Calculated properties

BLYP run on Ni₃Ta₂(100) surface (P4/nmm, No. 129), 4.7 Å thick film finished: theoretical band gap = 0.00 eV
HSE06 run on NbTa₂C₃ (P3̄m1, No. 164) finished: theoretical band gap = 0.00 eV
MS1 run on AgScSrSSe₂ (Cmcm, No. 63) finished: theoretical band gap = 1.49 eV
MS-B86bl run on HfN (P63/mmc) finished: theoretical band gap = 0.00 eV; vs expt.: HfN (Fm-3m): band gap 0 eV (a metal, no gap)